Computed values

compound; space group; system; theory; result; lab value
cubic HfO2; Fm-3m; -; DFT (PBE); atomic volume 11.0 A^3/atom; volume = 11.15 Å³/atom (diffraction)
YOBiS2; P4/nmm; -; PBE+D3(BJ); B_0 72 GPa; -
TaTi4C5; R-3m; +0.75% biaxial strain in the (0001) plane; PET-MAD-S 1.6 (machine-learned potential); "strain energy E_s 1.762 meV atom⁻¹; average in-plane stress (σ_xx + σ_yy)/2 (tensile > 0) 3.635 GPa"; -
Ge2Si3C3Sn2; R3m; -2% biaxial strain parallel to (0001); DFT (PBEsol); ε_zz (z normal to the (0001) plane) 0.996 %; -
ordered PbS0.5Se0.5; R-3m; -; DFT (PBEsol); atomic volume 27.0 A^3/atom; -
TaBiSe4; -; two-dimensional (2D) nanosheet, uniaxial strain ε_yy = +0.5%, y in-plane and ⊥ shortest lattice vector; DFT (PBE); work function 5.51 eV; -
ZnHgSSe; P3m1; -0.5% biaxial strain parallel to (11-20); DFT (PBEsol); ε_zz (z normal to the (11-20) plane) 0.571 %; -
1T-tantalum(IV) selenide; -; -; PBE+D3(BJ); "average DOS within approximately ±0.2 eV of the Fermi level 0.483 states/eV per atom; mean carrier speed at the Fermi energy 5.702 10⁵ m/s"; -